Simulation summary

Calculations on rhombohedral ZnBeSe₂ (R3m) (+1.5% biaxial strain in the (0001) plane) with DFT-PBEsol yield an electron effective mass m* of 0.15 m0. With DFT-PBEsol, we obtain for zincblende cadmium(II) sulfide (+2.4% biaxial strain in the (001) plane) an electron effective mass m* of 0.11 m0. Measurements on unstrained CdS (phase not stated) find an electron mass of 0.2 m_e (isotropic). Calculations on cubic Al₄ZnMgO₈ (F-43m) with DFT-PBEsol yield an electron effective mass m* of 0.36 m0. With PBEsol+D3(BJ), we obtain for trigonal GaBPSb (P3m1) (+3% biaxial strain in the (0001) plane) an electron effective mass m* of 0.28 m0. Calculations on half-Heusler titanium cobalt antimonide (+1.2% biaxial strain in the (001) plane) with DFT (LDA) (remark: doubtful) yield an electron effective mass m* of 2.24 m0. With revPBE, we obtain for trigonal Li₅NaSb₂ (P3m1) an electron effective mass m* of 0.32 m0. With MS2, we obtain for B1 strontium monotelluride (at 0.5 GPa) an electron effective mass m* of 0.35 m0. Calculations on AlBNAs (R3m) with SCAN yield an electron effective mass m* of 0.35 m0. With DFT-PBEsol, we obtain for BeZnS2 (P3m1) an electron effective mass m* of 0.46 m0. Calculations on cubic AgNa₃Br₄ (Pm-3m) with DFT-PBE yield an electron effective mass m* of 0.27 m0. Calculations on ZrSiC2 (R3m) (+2.25% uniaxial strain along [0001], other dimensions held) with DFT-PBE yield an electron effective mass m* of 0.49 m0. Calculations on cadmium(II) telluride (CdTe) with DFT (r2SCAN) yield an electron effective mass m* of 0.09 m0. In the lab, it shows an electron mass of 0.096 m_e (298 K, density-of-states). With DFT (LDA), we obtain for aluminium antimonide (AlSb) an electron effective mass m* of 0.33 m0. In experiments on AlSb (F-43m), the electron mass is 0.3 m_e (optical). Calculations on 2H-zinc(II) sulfide (-3% biaxial strain in the (0001) plane) with DFT-PBEsol yield an electron effective mass m* of 0.18 m0. Experiment gives unstrained ZnS (P63mc) an electron mass of 0.28 m_e (experimental value quoted from Madelung's 1992 compilation). Calculations on rhombohedral sodium azide (NaN₃) (R-3m) with DFT-PBEsol (remark: doubtful: a reported test of magnetic order or of stability may not show what is said of it) yield an electron effective mass m* of 1.48 m0. With DFT-PBE, we obtain for rhombohedral ZnMgSe₂ (R-3m) an electron effective mass m* of 0.22 m0. With GLLB-SC, we obtain for cubic SrBa₃F₈ (Pm-3m) an electron effective mass m* of 0.71 m0. With DFT (LDA), we obtain for tetragonal Al₂GaN₃ (I4/mmm) (-0.75% biaxial strain in the (100) plane) an electron effective mass m* of 0.47 m0. With DFT-PBE, we obtain for tetragonal lithium carbodiimide (Li₂CN₂) (I4/mmm) (-1% uniaxial strain along [001]) an electron effective mass m* of 0.78 m0. Calculations on tetragonal HgMgS₂ (P-4m2) (-3% uniaxial strain along [001]) with RPBE+SOC yield an electron effective mass m* of 0.18 m0. With DFT-PBE, we obtain for trigonal AlBaGeH (P3m1) (+1% biaxial strain in the (0001) plane) an electron effective mass m* of 0.25 m0. With MS2, we obtain for rocksalt calcium monoselenide (Fm-3m) (at 1 GPa) an electron effective mass m* of 0.39 m0. Calculations on rock-salt CaO (Fm-3m) with DFT-PBEsol yield an electron effective mass m* of 0.55 m0. In the lab, CaO (phase not stated) shows an electron mass of 0.5 m_e (700 K, Hall mobility). With PBE+D3, we obtain for LiNO3 (R-3c) an electron effective mass m* of 4.35 m0. Calculations on trigonal tricalcium diantimonide (Ca₃Sb₂) (P-3m1) with DFT-PBEsol yield an electron effective mass m* of 0.43 m0. With PBEsol+D3(BJ), we obtain for zincblende boron monophosphide (+2.4% biaxial strain in the (001) plane) an electron effective mass m* of 0.31 m0. As measured, unstrained BP (zincblende, F-43m) has an electron mass of 0.67 m_e (300 K). With PBE+U, we obtain for zinc telluride (ZnTe) (at 0.5 GPa) an electron effective mass m* of 0.09 m0. As measured, ZnTe (F-43m) at ambient pressure has an electron mass of 0.12 m_e (average weighted mass). With DFT-PBE, we obtain for cubic zinc(II) oxide (ZnO) (F-43m) (-1% biaxial strain in the (001) plane) an electron effective mass m* of 0.13 m0. Measurements on unstrained ZnO (P63mc) find an electron mass of 0.29 m_e. With DFT (r2SCAN), we obtain for trigonal Al₂CaC₂ (P-3m1) an electron effective mass m* of 0.39 m0. With DFT-PBEsol, we obtain for zinc-blende ZnSe (F-43m) an electron effective mass m* of 0.09 m0. As measured, ZnSe (F-43m) has an electron mass of 0.14 m_e (zincblende, 300 K). Calculations on lithium fluoride (LiF) with DFT (LDA) yield an electron effective mass m* of 0.93 m0. Calculations on tetragonal Al₂InAs₃ (I-4m2) with DFT (LDA) yield an electron effective mass m* of 0.07 m0.